Simulation summary

tetragonal InAuS2 (space group #84) / PBEsol (remark: doubtful: it relaxed to a cell whose proportions differ from the given one's by over 8%) / volume 28.8 Å³ per atom
tetragonal Ga2Rh4CrMg (space group #123) / HSE06 / volume 13.7 Å³ per atom
MgRh2CoC (space group P4/mmm) / MS2 / volume 12.3 Å³ per atom
monoclinic C5H5NO3S (space group #14) / PET-OMat-S+D3(BJ) (machine-learned potential) / volume 9.6 Å³ per atom [measured: volume = 10.26 Å³/atom (298 K, diffraction)]
tetragonal caesium uranate (space group #139), +0.75% biaxial strain in the (001) plane / PBEsol / volume 20.4 Å³ per atom
BaPtIrGa2 (space group I-4m2) / MS0 / volume 20.6 Å³ per atom
tetragonal Zn5NiTi2 (space group #139), +0.5% biaxial strain in the (110) plane / PET-OMat-S (machine-learned potential) / volume 14.4 Å³ per atom
Cd2Zn8Se3STe6 (space group Pm) / r2SCAN / volume 27.0 Å³ per atom
tetragonal Pt8Sc2P (space group #123), at 1.5 GPa / MACE-MPA-0 (machine-learned potential) / volume 15.8 Å³ per atom
urea phase I (CH4N2O), at 3 GPa / LDA / volume 7.3 Å³ per atom [measured: CH4N2O (P-421m) at ambient pressure: volume = 9.11 Å³/atom (293 K, diffraction)]
tetragonal BaTeSe2 (space group #99) / LDA / volume 29.5 Å³ per atom
LiSc2BiO6 (space group R3) / BEEF-vdW / volume 12.4 Å³ per atom